Simulation summary

Compound  Symmetry  Case  Method  Result  measured
GaBNP  P3m1  +3.6% biaxial strain in the (0001) plane  MACE-MPA-0+D3(BJ) (machine-learned potential)  strain energy 23.02 meV atom⁻¹; average in-plane normal stress (+ tensile, − compressive) 8.232 GPa  -
cubic BAs  F-43m  +2.4% biaxial strain in the (111) plane  PET-OMAD-S (machine-learned potential)  atomic volume 14.2 Å³/atom  unstrained BAs (F-43m): volume = 13.63 Å³/atom (diffraction)
rhombohedral calcium carbodiimide  R-3m, #166  pressure: 8 GPa  HSE06@PBE  calculated energy band gap 5.10 eV  -
tetragonal TaRuRhAl  P4mm, #99  -  r2SCAN  atomic volume 14.5 Å³/atom  -